DFT results

| compound | space group | case | theory | remark | result | experiment |
|---|---|---|---|---|---|---|
| half-Heusler MgCuSn(110) | - | 6.6 Å thick | PET-MAD-S 1.6 (machine-learned potential) | - | surface energy per unit area 1.08 J/m² | - |
| Nb4TaC2N3 | #6 | - | PET-MAD-S 1.6 (machine-learned potential) | - | compression modulus 262 GPa | - |
| fcc cobalt metal(001) | - | 6.9 Å thick | GGA-PBE | - | magnetization M 1.70 μB/atom | - |
| In2AlP2As | #156 | Si(P) (next to 3 Al and 1 In), 1/8 substitution | GGA-PBE | doubtful | substitutional energy 1.76 eV | - |
| TiSi (titanium monosilicide) | #65 | (100) facet, 5.4 Å thick | r²SCAN | - | mean nearest-neighbor separation 2.647 angstrom; vertical distance between the film's topmost and bottommost nuclei 3.701 angstrom; minimum distance between any two atoms 2.642 angstrom | - |
| Ni (nickel) | - | - | revPBE | - | magnetization M 0.62 μB/atom | saturation moment per atom 0.61 μB (fcc, 0 K) |
| Ca2TiNbO6 | #123 | - | GGA-PBE | - | density of states within about 0.4 eV of the Fermi energy 0.204 states/eV per atom | - |
| ordered W0.5Mo0.5Te2 | #12 | - | rev-vdW-DF2 | - | avg. interlayer spacing 7.038 angstrom | - |
| B1 potassium iodide(001) | - | 14.0 Å thick | SCAN | - | conduction band minimum below the vacuum level 1.27 eV | KI (Fm-3m): electron affinity 1.1 eV |
| ordered Zr0.5Ti0.5Se2 | #10 | freestanding sheet, thickness of 3 layers | DFT-LDA | - | cleaving energy 0.28 J/m² | - |
| Sc2GaAlN4 | P3m1 | neutral N interstitial, 32-atom cell | GGA-PBE | - | calculated maximum gap around the Fermi energy 1.183 eV; calculated highest occupied to lowest unoccupied eigenvalue gap 0.325 eV | - |
| ZrWAl6 | #12 | neutral H(i), in-plane biaxial strain of +1%, (001)-oriented ({101} in the tetragonal setting), supercell size 24 atoms | GGA-PBE | - | density of states within about 0.4 eV of the Fermi energy 0.313 states/eV per atom | - |
| Al2InGaTe3Se(010) | #71 | 8.8 Å thick | GGA-PBEsol | - | E_vac − EF 4.34 eV | - |
| GeSi7 | R3m | Mg substituting for Si (site 1 of 7), 1 in 28 | PBEsol0 | - | calculated highest occupied to lowest unoccupied eigenvalue gap 0.000 eV | - |
| tetragonal strontium titanium oxide(100) | - | 5.5 Å thick | r²SCAN | - | surface energy per unit area 1.07 J/m² | - |
| Cu (copper) | - | (111) facet, 4.1 Å thick | GGA-PBE | - | density of states within about 0.2 eV of the Fermi energy 0.356 states/eV per atom | - |
| wurtzite Si0.5Ge0.5 | #186 | - | GGA-PBEsol | - | calculated maximum gap around the Fermi energy 0.344 eV; calculated highest occupied to lowest unoccupied eigenvalue gap 0.344 eV | Si0.5Ge0.5 (alloy, amorphous): optical gap 1.43 eV (film, hydrogenated a-Si,Ge:H, about 50 at.% Ge, magnetron sputtered, Tauc plot) |
| rock-salt CsCl | Fm-3m | (001) surface, 6.9 Å film | GGA-PBE | - | calculated VBM–CBM gap 4.63 eV | bulk CsCl (Pm-3m): band gap 8.3 eV |
| GaAl4As3Sb2 | #8 | neutral As(Al) (next to 2 As and 2 Sb), 30-site supercell | HSE06@PBE | - | calculated maximum gap around the Fermi energy 0.856 eV; calculated highest occupied to lowest unoccupied eigenvalue gap 0.856 eV | - |
| Fe5Ni2(100) | #12 | 12.2 Å thick | GGA-PBEsol | - | surface energy per unit area 2.66 J/m² | - |
| MgSn2Br6(10-10) | #162 | 6.1 Å thick | vdW-DF-C09 | - | conduction band minimum below the vacuum level 3.57 eV | - |
| BN (boron nitride) | #187 | freestanding sheet, thickness of 3 layers | non-SCC DFTB+LJ (tight binding) | - | calculated direct band gap 3.937 eV | BN (hexagonal (layered), P63/mmc): smallest direct gap 6.42 eV (film, 300 K, photocurrent excitation spectroscopy) |
| layered hexagonal AlN | P63/mmc | - | DFT-LDA | doubtful: it includes the strain energy of another functional's geometry | enthalpy of formation -1.68 eV per atom | AlN (hexagonal, P63mc): formation enthalpy -318 kJ/mol (298 K) |
| hcp Al | P63/mmc | neutral N interstitial, under -2.4% of biaxial strain in the (0001) plane, 36-atom cell, from the pure elements | GGA-PBE | - | formation energy E_f -0.72 eV | - |
| Mo3CrS4Se4 | P3m1 | Sb substituting for Mo (next to 6 S), 1 in 9 | rVV10 | - | a-axis length 3.319 angstrom; cell parameter along the c axis 25.16 angstrom; mean dopant–neighbour distance over the 6 closest atoms 2.653 angstrom; atomic volume change ΔΩ/Ω0 2.761 % | - |
| MnNbO4 | I-4m2 | (100) surface, 5.9 Å film | GGA-PBE | - | mean nearest-neighbor separation 1.869 angstrom; vertical distance between the film's topmost and bottommost nuclei 5.992 angstrom; minimum distance between any two atoms 1.720 angstrom | - |
| PtGa2 | #139 | Zn(Ga), 6.25% Zn-doped, under -0.8% (001) epitaxial strain | GGA-PBEsol | - | density of states within about 0.4 eV of the Fermi energy 0.376 states/eV per atom | - |
| Zr3VC4 | #221 | Mo(V), 1/4 substitution | optB88-vdW | - | density of states within about 0.4 eV of the Fermi energy 0.402 states/eV per atom | - |
| HfTi2C3 | #164 | neutral V(Ti), 24-atom host supercell, chemical potentials taken from the elemental phases | GGA-PBE | - | formation energy E_f 8.95 eV | - |
| ordered AlAs0.5P0.5 | #8 | - | GGA-PBE | - | calculated VBM–CBM gap 1.37 eV | - |
| fcc ruthenium metal(111) | - | 6.5 Å thick | r2SCAN+rVV10 | - | E_vac − EF 5.17 eV | Ru (hcp, P63/mmc): work function 4.71 eV (298 K) |
| Y2InN3 | #47 | - | MACE-MPA-0 (machine-learned potential) | - | VRH shear modulus G 97.20 GPa; Hill-averaged Young's modulus 239.8 GPa; highest zone-center phonon frequency of the computed cell 525.1 cm^-1; Hill-averaged Poisson ratio 0.234; longitudinal sound velocity vl (polycrystalline) 6.568 km s⁻¹; vt (polycrystal) 3.873 km s⁻¹ | - |